According to r²SCAN, monoclinic Cu2CdSiSeS3 (No. 8) has a frequency-pressure slope of the highest phonon mode of 8.0 cm-1/GPa, a −d ln ω_max/d ln V of 1.25, a min. Grüneisen γ (modes ≥ 50 cm-1) of -1.9 and a bulk modulus B of 77 GPa.
At the r²SCAN level, orthorhombic Zr2MoO4(PO4)2 (zirconium molybdate phosphate) (No. 60) shows a frequency-pressure slope of the highest phonon mode of 7.0 cm-1/GPa, a −d ln ω_max/d ln V of 0.38 and a bulk modulus B of 64 GPa.
At the r²SCAN level, CaPtIn (Pnma) shows a frequency-pressure slope of the highest phonon mode of 4.5 cm-1/GPa, a −d ln ω_max/d ln V of 1.81, a min. Grüneisen γ (modes ≥ 50 cm-1) of 0.8 and a bulk modulus B of 81 GPa.
According to r²SCAN, orthorhombic LaScS3 (No. 62) has a frequency-pressure slope of the highest phonon mode of 6.0 cm-1/GPa, a −d ln ω_max/d ln V of 1.31, a min. Grüneisen γ (modes ≥ 50 cm-1) of 0.4 and a bulk modulus B of 78 GPa.
At the r²SCAN level, tetragonal ScSn2 (No. 141) shows a frequency-pressure slope of the highest phonon mode of 5.8 cm-1/GPa, a −d ln ω_max/d ln V of 1.74, a min. Grüneisen γ (modes ≥ 50 cm-1) of 1.3 and a bulk modulus B of 67 GPa.
At the r2SCAN+U level, Sr2MnSi2O7 (P-421m) shows a frequency-pressure slope of the highest phonon mode of 8.3 cm-1/GPa, a −d ln ω_max/d ln V of 0.74, a min. Grüneisen γ (modes ≥ 50 cm-1) of 0.2 and a bulk modulus B of 91 GPa.
At the r²SCAN level, Ca4MgAu (F-43m) shows a frequency-pressure slope of the highest phonon mode of 11.4 cm-1/GPa, a −d ln ω_max/d ln V of 1.57, a min. Grüneisen γ (modes ≥ 50 cm-1) of 0.3 and a bulk modulus B of 29 GPa.
According to r²SCAN, cubic perovskite BZO has a frequency-pressure slope of the highest phonon mode of 7.6 cm-1/GPa, a −d ln ω_max/d ln V of 2.50, a min. Grüneisen γ (modes ≥ 50 cm-1) of -0.78 and a bulk modulus B of 163 GPa.
At the r²SCAN level, tetragonal CaCu2O2 (No. 141) shows a frequency-pressure slope of the highest phonon mode of 5.2 cm-1/GPa, a −d ln ω_max/d ln V of 0.65, a min. Grüneisen γ (modes ≥ 50 cm-1) of -1.3 and a bulk modulus B of 78 GPa.
At the r²SCAN level, tetragonal BaMgO2 (No. 129) shows a frequency-pressure slope of the highest phonon mode of 7.9 cm-1/GPa, a −d ln ω_max/d ln V of 1.43, a min. Grüneisen γ (modes ≥ 50 cm-1) of 0.7 and a bulk modulus B of 99 GPa.
At the r²SCAN level, SrRuO4 (I41/a) shows a frequency-pressure slope of the highest phonon mode of 3.6 cm-1/GPa, a −d ln ω_max/d ln V of 0.31, a min. Grüneisen γ (modes ≥ 50 cm-1) of -5.5 and a bulk modulus B of 73 GPa.
According to r²SCAN, Ba2GaNbO6 (Fm-3m) has a frequency-pressure slope of the highest phonon mode of 6.6 cm-1/GPa, a −d ln ω_max/d ln V of 1.46, a min. Grüneisen γ (modes ≥ 50 cm-1) of 0.76 and a bulk modulus B of 169 GPa.
According to r²SCAN, orthorhombic MgGaF5 (No. 20) has a frequency-pressure slope of the highest phonon mode of 6.3 cm-1/GPa, a −d ln ω_max/d ln V of 0.90, a min. Grüneisen γ (modes ≥ 50 cm-1) of -0.26 and a bulk modulus B of 88 GPa.
At the r2SCAN+rVV10 level, monoclinic Li(O2)4 (No. 10) shows a frequency-pressure slope of the highest phonon mode of -0.1 cm-1/GPa, a −d ln ω_max/d ln V of 0.00, a min. Grüneisen γ (modes ≥ 50 cm-1) of -0.04 and a bulk modulus B of 20 GPa.
At the r²SCAN level, Ba2IrO5 (Pnma) shows a frequency-pressure slope of the highest phonon mode of 5.0 cm-1/GPa, a −d ln ω_max/d ln V of 0.60, a min. Grüneisen γ (modes ≥ 50 cm-1) of 0.26 and a bulk modulus B of 89 GPa.
At the r2SCAN+rVV10 level, Ba2Sb (I4/mmm) shows a frequency-pressure slope of the highest phonon mode of 5.3 cm-1/GPa, a −d ln ω_max/d ln V of 1.20, a min. Grüneisen γ (modes ≥ 50 cm-1) of -0.4 and a bulk modulus B of 26 GPa.
Experimentally, YPO4 (I41/amd) has a bulk modulus of 132 GPa (zircon, ultrasound). According to r²SCAN, xenotime yttrium orthophosphate has a frequency-pressure slope of the highest phonon mode of 5.3 cm-1/GPa, a −d ln ω_max/d ln V of 0.73, a min. Grüneisen γ (modes ≥ 50 cm-1) of -5.2 and a bulk modulus B of 145 GPa.
According to r²SCAN, trigonal BaBi2O6 (No. 162) has a frequency-pressure slope of the highest phonon mode of 6.1 cm-1/GPa, a −d ln ω_max/d ln V of 0.74, a min. Grüneisen γ (modes ≥ 50 cm-1) of -0.5 and a bulk modulus B of 70 GPa.
According to r²SCAN, orthorhombic Ir2Si (No. 62) has a frequency-pressure slope of the highest phonon mode of 1.9 cm-1/GPa, a −d ln ω_max/d ln V of 1.57, a min. Grüneisen γ (modes ≥ 50 cm-1) of 1.1 and a bulk modulus B of 301 GPa.
According to r2SCAN+U, La2NiTiO6 (P21/c) has a frequency-pressure slope of the highest phonon mode of 6.3 cm-1/GPa, a −d ln ω_max/d ln V of 1.49, a min. Grüneisen γ (modes ≥ 50 cm-1) of -1.7 and a bulk modulus B of 167 GPa.
At the r²SCAN level, Y4RuCd (F-43m) shows a frequency-pressure slope of the highest phonon mode of 4.7 cm-1/GPa, a −d ln ω_max/d ln V of 1.56, a min. Grüneisen γ (modes ≥ 50 cm-1) of 0.3 and a bulk modulus B of 61 GPa.
At the r²SCAN level, V2C (P-3m1) shows a frequency-pressure slope of the highest phonon mode of 3.0 cm-1/GPa, a −d ln ω_max/d ln V of 1.06, a min. Grüneisen γ (modes ≥ 50 cm-1) of 1.06 and a bulk modulus B of 238 GPa.
At the r²SCAN level, hexagonal Zr9Mo4O3 (No. 194) shows a frequency-pressure slope of the highest phonon mode of 4.7 cm-1/GPa, a −d ln ω_max/d ln V of 1.64, a min. Grüneisen γ (modes ≥ 50 cm-1) of 0.6 and a bulk modulus B of 164 GPa.
According to r²SCAN, tetragonal EuNi2As2 (No. 139) has a frequency-pressure slope of the highest phonon mode of 4.3 cm-1/GPa, a −d ln ω_max/d ln V of 1.54, a min. Grüneisen γ (modes ≥ 50 cm-1) of 1.22 and a bulk modulus B of 86 GPa.
According to r²SCAN, monoclinic InTaO3 (No. 12) has a frequency-pressure slope of the highest phonon mode of 5.1 cm-1/GPa, a −d ln ω_max/d ln V of 0.13, a min. Grüneisen γ (modes ≥ 50 cm-1) of -0.91 and a bulk modulus B of 24 GPa.
At the r²SCAN level, hexagonal V3S4 (trivanadium tetrasulfide) (No. 176) (remark: In frozen waves, with the same functional and other k-points, the mode nearest to the one at 99 cm⁻¹ lies at 85, so that frequency is doubtful) shows a frequency-pressure slope of the highest phonon mode of 5.6 cm-1/GPa, a −d ln ω_max/d ln V of 0.86, a min. Grüneisen γ (modes ≥ 50 cm-1) of 0.58 and a bulk modulus B of 57 GPa.
At the r²SCAN level, Hf4CN3 (R-3m) shows a frequency-pressure slope of the highest phonon mode of 3.2 cm-1/GPa, a −d ln ω_max/d ln V of 1.39, a min. Grüneisen γ (modes ≥ 50 cm-1) of 1.27 and a bulk modulus B of 270 GPa.
At the r²SCAN level, hexagonal Zr3Cu4Ge2 (No. 189) shows a frequency-pressure slope of the highest phonon mode of 3.1 cm-1/GPa, a −d ln ω_max/d ln V of 1.72, a min. Grüneisen γ (modes ≥ 50 cm-1) of 1.4 and a bulk modulus B of 145 GPa.
Experimentally, TiAl (γ, P4/mmm) has a bulk modulus of 110 GPa (298 K). According to r²SCAN, gamma titanium aluminide has a frequency-pressure slope of the highest phonon mode of 4.9 cm-1/GPa, a −d ln ω_max/d ln V of 1.78, a min. Grüneisen γ (modes ≥ 50 cm-1) of 1.56 and a bulk modulus B of 113 GPa.
According to r²SCAN, thortveitite-type scandium disilicate has a frequency-pressure slope of the highest phonon mode of 5.2 cm-1/GPa, a −d ln ω_max/d ln V of 0.76, a min. Grüneisen γ (modes ≥ 50 cm-1) of -2.04 and a bulk modulus B of 171 GPa.
At the r²SCAN level, tetragonal Hf2ON2 (No. 139) shows a frequency-pressure slope of the highest phonon mode of 8.2 cm-1/GPa, a −d ln ω_max/d ln V of 1.72, a min. Grüneisen γ (modes ≥ 50 cm-1) of -3.67 and a bulk modulus B of 167 GPa.
According to r²SCAN, rhombohedral Ca4IrO6 (No. 167) has a frequency-pressure slope of the highest phonon mode of 4.7 cm-1/GPa, a −d ln ω_max/d ln V of 0.87, a min. Grüneisen γ (modes ≥ 50 cm-1) of 0.61 and a bulk modulus B of 119 GPa.